formula  space group  case  theory  result  measured
K2OsCOBr5  Pnma, No. 62  -  r2SCAN+rVV10  largest atomic moment 0.42 μB; magnetisation 0.00 T; lead of parallel spins over the best other order -3 meV per magnetic atom  -
Sr2AuSb (strontium gold antimonide)  Fm-3m, No. 225  -  r2SCAN+rVV10  calculated band gap 0.80 eV  -
MgGa2Te4 (magnesium gallium telluride)  P2_1, No. 4  -  r2SCAN+rVV10  energy of formation -0.52 eV per atom  -
CsAs3O4Cl2  P1, No. 1  -  r2SCANh  calculated band gap 4.16 eV  -
Li2SnO3  C2/m  -  r2SCAN  bulk modulus 99 GPa  -
RbTaTe3 (rubidium tantalum telluride)  P6_3/mmc, No. 194  -  r2SCAN+rVV10  density 6.32 g/cm³; energy above competing phases -5 meV/atom; cohesive energy 4.02 eV/atom; states at Fermi level 0.39 per eV per atom  -
calcium metaborate  Aea2, No. 41  -  r2SCAN  volume 11.0 Å³ per atom  CaB2O4 (Pccn): volume 10.35 Å³/atom (diffraction)
TlTeS2  C2/m, No. 12  -  PBE  energy of formation -0.12 eV per atom  -
BaSrThO4 (barium strontium thorium oxide)  Cmc2_1, No. 36  -  r2SCAN  calculated band gap 3.53 eV  -
Cs2LiCrF6 (cesium lithium chromium fluoride)  Fm-3m, No. 225  -  r2SCAN+U  density 4.68 g/cm³  -
GdNi2P2  I4/mmm  -  r2SCAN  volume 14.1 Å³ per atom  -
VW2RuP4 (vanadium tungsten ruthenium phosphide)  Pc, No. 7  no spin  r2SCAN  density 9.57 g/cm³; cohesive energy 5.60 eV/atom; states at Fermi level 0.511 per eV per atom  -